Y2AlSi2 (space group Immm)
functional: DFT-r2SCAN
formation enthalpy: -0.8 eV atom⁻¹

YPdSb (space group P63mc, No. 186)
functional: DFT-r2SCAN
formation enthalpy: -1.2 eV atom⁻¹

MgMoO (space group P4/mmm, No. 123)
functional: DFT-r2SCAN
formation enthalpy: -1.8 eV atom⁻¹

Si3ON3Cl (space group Pca21), no spin
functional: r2SCAN+rVV10
formation enthalpy: -1.7 eV atom⁻¹

MoAu3P2 (space group Pm, No. 6)
functional: r2SCAN+rVV10
formation enthalpy: -0.2 eV atom⁻¹

AgCu2AsO4 (space group I-42m, No. 121)
functional: r2SCAN+rVV10
formation enthalpy: -0.8 eV atom⁻¹

CsCl-type IrGa (space group Pm-3m, No. 221)
functional: DFT-r2SCAN
formation enthalpy: -0.4 eV atom⁻¹
lab value: formation enthalpy = -86.6 kJ/mol (298 K, direct synthesis calorimetry)

TaNb2Te5 (space group C2/m, No. 12)
functional: r2SCAN+rVV10
formation enthalpy: -0.5 eV atom⁻¹